DFT results

DFT-PBE run on Mn2PBr [P3m1, No. 156], constrained to the Mn2PI lattice finished: density of states N(E) averaged over approximately EF ± 0.2 eV = 0.876 states/eV per atom, average vF = 1.788 10⁵ m/s, spin polarization near EF = -62.69 %, largest on-site spin moment = 3.966 μB
DFT-HSE06 run on ScGaZnO4 [R3m, No. 160] finished: calculated lowest direct bandgap = 4.193 eV
DFT-PBE run on B2PSb [P3m1, No. 156] finished: softest optical mode frequency at q = 0 (negative if unstable) = 141.2 cm⁻¹
DFT-PBEsol run on Co2TiAl4 [Cm] finished: ΔEf = -0.36 eV/atom
SevenNet-l3i5 (machine-learned potential) run on Zn3TeO6 [R3, No. 146] finished: mean atomic volume = 11.3 Å³ per atom [measured: Zn3TeO6 (C2/c): volume = 11.32 Å³/atom (293 K, diffraction)]
DFT-PBEsol run on zinc blende GaAs [F-43m, No. 216], pressure: 4 GPa finished: mean atomic volume = 21.5 Å³ per atom [measured: GaAs (F-43m) at ambient pressure: volume = 22.59 Å³/atom (diffraction)]
vdW-DF-C09 run on FeMoPSb [Pm] finished: density of states N(E) averaged over approximately EF ± 0.2 eV = 0.820 states/eV per atom, spin polarization near EF = -23.77 %, largest on-site spin moment = 0.778 μB
DFT-PBE run on K4ZnBiAs [R3m, No. 160], biaxially strained by +0.5% in the (10-10) plane finished: mean atomic volume = 42.1 Å³ per atom